Calculated properties

Task: estimate the DFT-r2SCAN result for NaGaH₃ (space group P2₁/c).
Answer: formation energy per atom -0.2 eV/atom

Task: estimate the DFT-r2SCAN result for FeAl6 (space group Cmcm).
Answer: formation energy per atom -0.1 eV/atom

Task: estimate the DFT-r2SCAN result for GdY3V4O16 (space group C222).
Answer: bulk modulus K 138 GPa

Q: What does DFT-HSE06 give for NaTe (space group Pbcn)?
A: The calculated energy band gap is 1.2 eV.

Q: What does DFT-r2SCAN give for BaY₂ZnO₅ (space group Pnma)?
A: The shear modulus G is 68 GPa and the Young's modulus E is 175 GPa.

Q: What does a Pourbaix diagram (r2SCAN, with tabulated energies of ions and oxides) give for Ta₈CN₇ (space group Fm-3m)?
A: The fraction of non-O, non-H atoms dissolved or released as gas at pH 0 and 0 V is 50 %, the Pilling–Bedworth ratio for the O-containing solids formed at pH 0 and 0 V is 2.0 and the energy above the Pourbaix hull at pH = 0 and E = 0 V is 1.64 eV/atom.

Task: estimate the r2SCAN+rVV10 result for the (11-20) facet of phenakite (beryllium silicate).
Answer: surface energy σ 2.0 J/m2

Q: What does the RPA on a reaction (on r2SCAN's orbitals, with some energies from r2SCAN) give for CsSrH₃ (space group Pm-3m) (remark: from its rivals)?
A: The average energy to remove all H₂ in the random phase approximation is 1.71 eV per molecule.

Q: What does DFT-r2SCAN give for Ta₃B₂ (space group P4/mbm)?
A: The density is 14.92 g/cm^3, the signed distance to the hull of all other phases (positive above) is -32 meV atom⁻¹, the atomization energy per atom is 7.99 eV/atom and the electronic DOS g(EF) is 0.24 per eV per atom.
As measured, Ta3B2 (P4/mbm) has a density of 15 g/cm³ (X-ray).

Task: estimate the DFT-r2SCAN result for Y₃InN (space group Pm-3m).
Answer: calculated energy band gap 0.0 eV

Q: What does DFT-r2SCAN give for Dy₃FeSi₂ (space group Pnma)?
A: The density is 7.57 g/cm^3, the signed distance to the hull of all other phases (positive above) is 63 meV atom⁻¹ and the electronic DOS g(EF) is 0.65 per eV per atom.

Q: What does r2SCAN+rVV10 give for TiSbTe (space group Immm)?
A: The bulk modulus K is 82 GPa.

Task: estimate the AFQMC on cohesion (against r2SCAN) result for Ga₂AlN₃ (space group Imm2).
Answer: AFQMC correction to the cohesive energy 0.08 eV/atom

Task: estimate the r2SCAN+rVV10 result for Na₂OsO₄ (space group P-62m).
Answer: V/N 12 Å³/atom

Q: What does r2SCAN+rVV10 give for CsLaTe₂ (space group R-3m)?
A: The shear modulus G is 15 GPa and the Young's modulus E is 39 GPa.

Q: What does a photovoltaic cell's simulation (drift-diffusion, with HSE06's gap and AMSET on r2SCAN's bands) give for wurtzite cadmium telluride?
A: The power conversion efficiency under lamp illumination is 14.85 %, the J–V curve fill factor under lamp irradiation is 69 %, the Jsc/Pin under the lamp is 468 mA/W and the open-circuit voltage under lamp illumination is 0.46 V.

Q: What does DFT-r2SCAN give for BaAgTeF (space group P4/nmm)?
A: The formation energy per atom is -2.2 eV/atom.

Task: estimate the DFT-r2SCAN result for the (100) facet of Zn₄BeS₅ (space group I-4m2).
Answer: surface energy σ 0.6 J/m2

Task: estimate the r2SCAN+rVV10 result for GeSi₇ (space group P-43m).
Answer: bulk modulus K 96 GPa

Task: estimate the DFT-r2SCAN result for Er₃Co₂Ga₄ (space group P-6).
Answer: V/N 18 Å³/atom

Q: What does r2SCAN+U give for the (20-1) facet of Mg₃Ni₃MnO₈ (space group C2/m)?
A: The surface energy σ is 1.2 J/m2.

Task: estimate the r2SCAN linear response result for Gd2TiO5 (space group Pnma).
Answer: θCW (linear response) -15 K

Q: What does DFT-r2SCAN give for Na₄ReN₃ (space group Cc)?
A: The density is 4.07 g/cm^3, the signed distance to the hull of all other phases (positive above) is -16 meV atom⁻¹ and the atomization energy per atom is 3.70 eV/atom.

Q: What does PBEsol+DMFT at 600 K with a fixed double counting give for MnRhSi (space group Pnma)?
A: The percentage of magnetic-ion-derived states at the poorer edge of the DMFT gap Eg, reported as 0 if Eg is zero or set by a wide band is 0.00 %.

Task: estimate the r2SCAN+rVV10 result for Ca2C3 (space group C2/m).
Answer: formation energy per atom -0.3 eV/atom

Q: What does G0W0 with the Bethe-Salpeter equation (from r2SCAN) give for C₁₄H₁₂O₃N₄ (space group P2₁)?
A: The energy of the lowest-lying direct excitonic state at the G₀W₀+BSE level is 2.58 eV, the calculated exciton binding energy included in the optical gap is 1.33 eV and the Eb (lowest singlet exciton, G0W0 QP levels) is 1.33 eV.

Q: What does r2SCAN+rVV10 give for the (10-11) facet of sodium metathioborate (NaBS₂) (space group R-3c)?
A: The ionization energy is 5.8 eV.

Task: estimate the DFT-r2SCAN result for the (103) surface of Pt4SeS3 (space group P-4m2) (remark: may be polar).
Answer: surface energy σ 1.0 J/m2

Task: estimate the HSE06+D3 result for KC4H4O5N2SF·H2O (space group P-1).
Answer: calculated energy band gap 5.8 eV

Task: estimate the r2SCAN+U+rVV10 result for lead pyrovanadate (Pb₂V₂O₇) (space group P2₁/c).
Answer: bulk modulus K 56 GPa

Task: estimate the PBEsol+DMFT at 600 K with a fixed double counting, paramagnetic result for Zr₂VMn₃ (space group P6₃/mmc) (double counting: fixed, bands: pbesol, kelvin: 600).
Answer: DMFT gap in the paramagnetic phase 0.0 eV, m*/m_DFT from DMFT 2.20, Sommerfeld coefficient γ per formula unit from DMFT 46.5 mJ/(mol K²), largest long-time local moment (z component, paramagnetic DMFT) 1.22 Bohr magnetons and largest single-axis instantaneous local moment from dynamical mean-field theory 2.46 Bohr magnetons

Q: What does DFT-HSE06 give for AgAsSe (space group Pbcn)?
A: The calculated direct band gap is 0.65 eV.